Simulation summary

[RPBE] monoclinic Nb5Te2S2 (C2/m), (10-1) surface plane: adsorption energy of H by RPBE = 0.21 eV, adsorption energy of S by RPBE = -0.88 eV, adsorption energy of H less that of S by RPBE = 1.09 eV
[GGA-PBE] tetragonal Ba2TaMo3P4 (P42/mcm): volume = 21.3 Å³/atom
[r²SCAN] monoclinic PoOI2 (P21/m): electronic permittivity by r2SCAN = 6.71
[GGA-PBE] cubic TiFeSb (F-43m): largest atomic moment = 1.24 μB, magnetisation = 0.21 T, size of the spin polarisation at Fermi level = 74 %, lead of parallel spins over the best other order = 33 meV per magnetic atom
[r²SCAN] orthorhombic BaLuInO4 (Pnma): volume = 14.5 Å³/atom
[r²SCAN] orthorhombic NaMgVO4 (Cmcm): formation energy = -2.66 eV/atom
[r²SCAN] B1 lead(II) telluride: calculated least direct gap = 1.09 eV [lab value: smallest direct gap 0.32 eV (rocksalt, 300 K, direct)]
[GGA-PBEsol] tetragonal Ba3Sc2O5S (P4/mmm): volume = 17.4 Å³/atom
[HSE06+D3] rhombohedral MgTeO3 (magnesium tellurite) (R-3): magnetic moment = 0.00 μB/atom
[r2SCAN+rVV10] orthorhombic ThTeO4 (Pca21): magnetic moment = 0.00 μB/atom
[HSE] orthorhombic Al3As2P (Cmc21): calculated least direct gap = 2.75 eV
[r²SCAN] LaNi (Pm-3m): density = 7.45 g/cm³, energy above competing phases = 90 meV/atom, cohesive energy = 4.47 eV/atom, states at Fermi level = 0.77 per eV per atom
[VASP (PBEsol with hybrid band edges)] GaSe, doped with 10^17.6 cm⁻³ Be, grown at 800 °C with anion share 0.75 (remark: in holes, at the solubility limit): log10 of the doping limit per cm³ = 13.43
[r2SCAN+rVV10] monoclinic Ba2ThC6 (C2/c): magnetic moment = 0.00 μB/atom
[r2SCAN+rVV10] half-Heusler LiMgP, (331) surface plane: surface energy = 0.92 J/m2
[r²SCAN] monoclinic W4TcP5 (C2): density = 11.44 g/cm³, energy above competing phases = 16 meV/atom
[our DFT code (r2SCAN)] BAs, doped with 10^19.7 cm⁻³ Be, grown at 850 °C with anion share 0.6 (remark: in holes, at the solubility limit): log10 of the doping limit per cm³ = 19.41
[r²SCAN] rhombohedral Ba2Rh3Cu (R-3m) (remark: the magnetic order is undecided): magnetic moment = 0.00 μB/atom
[our DFT code (PBEsol)] HfO2: polar orthorhombic HfO2 with 1 C, 1 Ti and 1 H added, and 1 Hf removed, in charge state +1, structure ef5eca: energy from the start = 0.72 eV
[r²SCAN] monoclinic Mg(HSeO3)2 (magnesium hydrogen selenite) (P21/c): volume = 12.1 Å³/atom
[r2SCAN+rVV10] Zn2GeS4 (I-42m): volume = 20.8 Å³/atom
[VASP (PBEsol)] CuGaO2 with 10^18.5 magnesium dopant atoms per cubic centimetre, synthesized at 1100 °C with the anion share set to 0.8 and the copper share to 0.5: log10 of the holes per cm³ = 20.44
[r²SCAN] orthorhombic CuAl6 (Cmcm): volume = 15.7 Å³/atom
[GGA-PBE] rock-salt indium monoselenide, (331) surface plane: surface energy = 0.15 J/m2
[HSE06+D3] tetragonal PbCuOBr (P4/nmm): formation energy = -0.70 eV/atom
[HSE06+D3] AgCuI2 (P-3m1): volume = 28.1 Å³/atom
[r²SCAN] fluorite-type platinum dialuminide (Fm-3m), interstitial H: binding energy of one added H atom = -0.65 eV, volume that one added H atom takes up = 2.8 Å³, change of the cell's net moment with one H atom added = 0.00 μB
[r2SCAN+rVV10] BaUO4 (I41/a): formation energy = -3.24 eV/atom [lab value: BaUO4 (Pbcm): formation enthalpy -1988 kJ/mol]
[r²SCAN] tetragonal Hf3Ru2Au4 (I4/mmm): calculated band gap = 0.00 eV
[GGA-PBE] α-NbPd3: magnetic moment = 0.00 μB/atom
[our DFT code (PBEsol)] Si: the Si(001) surface with 1 Al, 2 O and 1 H added, structure 23df06: energy from the start = 0.25 eV
[r²SCAN] triclinic MgSiO3 (magnesium metasilicate) (P-1): magnetic moment = 0.00 μB/atom